Calculations on TaSiC₂ [R3m] with GGA-PBEsol yield a V/N of 12.2 Å3/atom.
With r²SCAN, we obtain for NiNb2O6 [C2/m] a V/N of 12.1 Å3/atom. When NiNb2O6 (Pbcn) is measured, the volume is 11.09 Å³/atom (diffraction).
With HSE, we obtain for rutile TiO2 [P42/mnm] (at 2.5 GPa) a V/N of 10.2 Å3/atom. Experiment gives TiO2 (P42/mnm) at ambient pressure a volume of 10.41 Å³/atom (diffraction).
Calculations on IrNb [P4/mmm] with MACE-MPA-0 (machine-learned potential) yield a V/N of 16.2 Å3/atom. As measured, IrNb (P4/mmm) has a volume of 15.67 Å³/atom (diffraction).
With PET-OMat-S+D3(BJ) (machine-learned potential), we obtain for Zn₄Cd₄S₇Se [P3m1] a V/N of 22.6 Å3/atom.
Calculations on CaLiBN₂ [I-4m2] with GGA-PBEsol yield a V/N of 15.9 Å3/atom.
Calculations on Al₃PAsSb [C222] with HSE yield a V/N of 24.0 Å3/atom.
Calculations on PtPdMg₂Sr₂Si₄ [C222] with PET-OMat-S (machine-learned potential) yield a V/N of 19.8 Å3/atom.
Calculations on Bi₂Li₄RbCs [Pmm2] with GGA-PBEsol yield a V/N of 31.4 Å3/atom.
With LDA, we obtain for RbKTl2Cl4 [P2/m] a V/N of 30.1 Å3/atom.
With PET-OMat-S (machine-learned potential), we obtain for MnCr₃Hf₂ [R-3m] (+2.4% [11-20] uniaxial strain) a V/N of 14.7 Å3/atom.
Calculations on CuAg₂ [P4/nmm] with OFR2 yield a V/N of 15.0 Å3/atom.